rev-vdW-DF2 run on ZrSn3S8 [Pm] finished: formation energy = -0.78 eV per atom
r2SCAN meta-GGA run on AuTlTe2 [I-4m2] finished: density of states within about 0.2 eV of the Fermi level = 0.566 states/eV per atom, mean Fermi velocity = 5.663 10⁵ m/s
DFT (PBEsol) run on orthorhombic ZnSiN2 [Pna21], +1% biaxial strain in the (001) plane finished: theoretical smallest direct gap = 3.537 eV
MS2 run on MgHg2SnO5 [P3m1] finished: density of states within about 0.2 eV of the Fermi level = 0.416 states/eV per atom
DFT (PBEsol) run on ordered In0.5Ga0.5As0.75Sb0.25 [R3m], ε = +1.5% along [0001], all other strain components zero finished: mean distance to the nearest neighbour = 2.561 Å, shortest distance from As to its first shell of neighbours = 2.483 Å, longest distance from As to its first shell of neighbours = 2.638 Å
DFT-LDA run on Pb2CuMgO4 [P4/mmm] finished: density of states within about 0.2 eV of the Fermi level = 0.206 states/eV per atom
DFT (PBEsol) run on FeSb [Cmcm], -0.8% biaxial strain in the (001) plane finished: longest distance from Fe to its first shell of neighbours = 2.586 Å, strain normal to the (001) plane = 0.606 %
DFT (PBEsol) run on LaFe2Ge2 [I4/mmm] finished: volume = 16.6 Å³ per atom
PBEsol+D3 run on ordered GaSe0.5S0.5 [P6_3mc], uniaxial [1-100] strain of +1% finished: hole mass (harmonic mean over directions) = 0.276 m_e, energy relative to the unstrained cell = 0.579 meV/atom, uniaxial stress, positive in tension = 0.947 GPa
r2SCAN+D3(BJ) run on Cu2CdSnO4 [I4mm], at 10 GPa finished: density of states within about 0.2 eV of the Fermi level = 0.382 states/eV per atom
DFT-LDA run on 2H-Si0.5Ge0.5 finished: density = 3.998 g/cm³, mean distance to the nearest neighbour = 2.382 Å, lattice constant a = 3.881 Å, lattice constant c = 6.412 Å, shortest distance from Si to another atom = 2.382 Å
DFT (PBE) run on W2SeTe3 [P3m1], -1.2% uniaxial strain along [11-20] finished: theoretical smallest direct gap = 0.907 eV
PBE+D3(BJ) run on ordered WS1.25Se0.75 [P3m1], -3% biaxial strain parallel to (0001), zero out-of-plane strain finished: theoretical band gap = 0.66 eV
DFT-LDA run on CoNiGe2 [Pmn21], +2.25% shear strain between [001] and [010] finished: density of states within about 0.2 eV of the Fermi level = 0.374 states/eV per atom
DFT (PBE) run on Rb2MnSe2 [Ibam] finished: lattice constant a = 7.354 Å, lattice constant b = 13.87 Å, lattice constant c = 6.691 Å, density = 3.736 g/cm³, mean distance to the nearest neighbour = 2.948 Å, shortest distance from Rb to its first shell of neighbours = 3.510 Å; vs measured: a = 7.352, b = 13.711, c = 6.574 Å (diffraction, on the paper's own axes)
DFT (PBEsol) run on CuAgBr2 [P-4m2] finished: volume = 25.1 Å³ per atom
HSE06@PBE run on ordered GaTe0.5Se0.5 [R3m], biaxially strained by -1% in the (0001) plane finished: theoretical band gap = 0.89 eV; vs measured: GaTe0.5Se0.5 (alloy, monoclinic, C2/m): band gap = 1.8 eV (nanostructure, photoluminescence)
optB88-vdW run on CsW3Cl9 [P-3] (remark: doubtful: the average over energy may be far from the value at the Fermi level itself, and can even change the other way) finished: density of states within about 0.4 eV of the Fermi level = 0.395 states/eV per atom
rSCAN run on galena (PbS), at 3 GPa finished: volume = 25.2 Å³ per atom; vs measured: PbS (Fm-3m) at ambient pressure: volume = 25.98 Å³/atom (200 K, diffraction)
PBE+D3(BJ) run on Ge, sheet finished: density of states within about 0.2 eV of the Fermi level = 0.174 states/eV per atom, mean in-plane Young's modulus of the sheet = 48.72 N/m
vdW-DF run on ordered Ta0.5Nb0.5As0.5P0.5 [Imm2], biaxially strained by +0.75% in the (001) plane (remark: doubtful: the average over energy may be far from the value at the Fermi level itself, and can even change the other way) finished: density of states within about 0.2 eV of the Fermi level = 0.169 states/eV per atom
DFT-LDA run on TaPbSe2 [P-6m2], -3% uniaxial strain along [11-20], other dimensions held finished: density of states within about 0.2 eV of the Fermi level = 0.369 states/eV per atom, mean Fermi velocity = 4.991 10⁵ m/s, uniaxial stress, positive in tension = -4.863 GPa
PW91 run on rutile (TiO2), at 6 GPa finished: hole mass (harmonic mean over directions) = 2.760 m_e; vs measured: TiO2 (anatase, I41/amd) at ambient pressure: hole mass = 0.8 m_e
HSE06 hybrid DFT run on TiS2 [P6_3mc] finished: theoretical smallest direct gap = 1.056 eV
BLYP run on MnFePdNi5 [Pmm2] finished: magnetic moment = 1.19 μB per atom
DFT (PBEsol) run on H2Mg2SiO5 [Imm2] finished: volume = 11.6 Å³ per atom
DFT (PBEsol) run on PdAg [P-6m2], on the lattice of AuAg finished: density of states at the Fermi level = 0.518 states/eV per atom, mean Fermi velocity = 6.136 10⁵ m/s
DFT (PBE) run on TaW2MoN4 [P3m1], +2.4% biaxial strain in the (0001) plane finished: theoretical band gap = 0.00 eV
DFT (PBEsol) run on CsSnBr2I [Amm2], uniaxial [001] strain of -2% finished: lattice constant a = 6.189 Å, lattice constant b = 8.237 Å, lattice constant c = 7.973 Å, density = 4.399 g/cm³, mean distance to the nearest neighbour = 3.135 Å, shortest distance from Cs to its first shell of neighbours = 3.986 Å
MACE-MPA-0 (machine-learned potential) run on ZrNiSi2 [Pmn21], -1.6% biaxial strain in the (001) plane finished: volume = 14.1 Å³ per atom
DFT (PBE) run on SnGe5 [P3m1] finished: lattice constant a = 4.184 Å, lattice constant c = 10.27 Å, density = 5.138 g/cm³, mean distance to the nearest neighbour = 2.525 Å, shortest distance from Ge to its first shell of neighbours = 2.491 Å, longest distance from Ge to its first shell of neighbours = 2.683 Å
r2SCAN meta-GGA run on MoNbTe4, sheet, on the lattice of MoReTe4 finished: work function = 4.90 eV